{"compound": "paraelectric LiNbO3", "space_group": "R-3c", "method": "HSE03", "calculated smallest direct gap [eV]": 3.606, "measured": "LiNbO3 (R3c): smallest direct gap 4.12 eV (optical absorption)"}
{"compound": "Bi2Se2ICl", "space_group": "Pmn21", "method": "r2SCAN", "remark": "doubtful: it includes the strain energy of another functional's geometry", "formation energy [eV per atom]": -0.65}